Calculated properties

Task: estimate the SCAN result for PdTa (space group R-3m).
Answer: volume 16.0 Å³/atom

Q: What does DFT (PBEsol) give for CdHfF6 (space group P4/mmm) (-1.5% biaxial strain in the (001) plane)?
A: The volume is 19.1 Å³/atom.

Q: What does PBEsol+D3(BJ) give for AuCuLaGe2 (space group I-4m2)?
A: The volume is 18.4 Å³/atom.

Task: estimate the PET-OMat-S (machine-learned potential) result for NiAuPt4Co2 (space group P4mm).
Answer: volume 14.3 Å³/atom

Q: What does PET-OMat-S (machine-learned potential) give for Fe7Mn (space group Im-3m)?
A: The volume is 11.3 Å³/atom.

Task: estimate the GFN1-xTB (tight binding) result for ordered Al0.8Ga0.2P0.6As0.4 (space group Cm).
Answer: volume 21.8 Å³/atom

Task: estimate the r2SCAN+rVV10 result for WTa4SSe9 (space group R3m).
Answer: volume 21.6 Å³/atom

Task: estimate the r2SCAN meta-GGA result for Zn2MnO3 (space group P-3m1).
Answer: volume 10.2 Å³/atom

Q: What does HSE06 hybrid DFT give for zinc-blende BeSe (-2% (111) biaxial strain)?
A: The volume is 16.5 Å³/atom.

Task: estimate the r2SCAN+D3(BJ) result for W2HfSe8 (space group P-3m1).
Answer: volume 28.6 Å³/atom

Task: estimate the DFT-LDA result for AlAsSe (space group P21/m).
Answer: volume 24.9 Å³/atom

Q: What does CHGNet 0.3.0 (machine-learned potential) give for Bi2SbS2 (space group C2/m) (+4.5% biaxial strain in the (001) plane) (remark: doubtful: it relaxed to a cell whose proportions differ from the given one's by over 8%)?
A: The volume is 29.9 Å³/atom.

Task: estimate the DFT-LDA result for ordered PbS0.25Se0.75 (space group Cmmm).
Answer: volume 26.7 Å³/atom

Q: What does r2SCAN meta-GGA give for beta-IrTi (space group Pm-3m) (under 8 GPa pressure)?
A: The volume is 14.5 Å³/atom.
When IrTi (P4/mmm) at ambient pressure is measured, the volume is 14.74 Å³/atom (diffraction).

Q: What does DFT (PBEsol) give for MnCu4Hg5 (space group P4/mmm)?
A: The volume is 16.1 Å³/atom.

Q: What does PET-OMAD-S (machine-learned potential) give for MoMg3O6 (space group C2/m)?
A: The volume is 10.6 Å³/atom.